First-principles data

We ran LDA on CrBr2 (chromium(II) bromide) (space group P-1) (-1% biaxial strain parallel to (001)) and found that its net magnetization is 0.00 Bohr magnetons per atom.

When TaMo3S5Se3 (space group P3m1) (+1% biaxial strain parallel to (0001)) is calculated with LDA, the net magnetization is 0.00 Bohr magnetons per atom.

When skutterudite EuPt4Ge12 is calculated with PBE+U, the net magnetization is 0.41 Bohr magnetons per atom.

We ran LAK on gadolinium silver sulfide (GdAgS2) (space group R3m) and found that its net magnetization is 1.75 Bohr magnetons per atom.

In experiments on FeCoPdNi (alloy, Fm-3m), the saturation moment per atom is 1.453 μB (50 K, isothermal magnetization). We ran PBEsol on intermetallic FeCoPdNi (space group Pmmm) and found that its net magnetization is 1.38 Bohr magnetons per atom.

We ran PBEsol on TiPbCSn (space group Pmm2) (cell parameters taken from TiMoCSn) and found that its net magnetization is 0.27 Bohr magnetons per atom.

When ReSSe (space group P-6m2) (on the lattice of WSSe) is calculated with PBE+D3(BJ), the net magnetization is 0.06 Bohr magnetons per atom.

We ran PBE on cobalt nickel oxide (CoNi3O4) (space group Cmmm) (+2% [001] uniaxial strain) and found that its net magnetization is 1.07 Bohr magnetons per atom.